First-principles data

When trigonal Zn2GeO3 (No. 156) is calculated with LDA, the formation energy per atom is -1.5 eV per atom. When Pt5Ga3 (Cmmm) (at 15 GPa) is calculated with PET-MAD-S 1.6 (machine-learned potential), the mean atomic volume is 14 A^3/atom. When Pt5Ga3 (Cmmm) at ambient pressure is measured, the volume is 14.74 Å³/atom (diffraction). When Al2PAs (R3m) (at 0.5 GPa) is calculated with HSE06, the theoretical bandgap energy is 2.1 eV. When trigonal GaIn3Se4 (No. 156) (+1.5% uniaxial strain along [1-100], other dimensions held) is calculated with HSE06@PBE, the theoretical bandgap energy is 0.8 eV.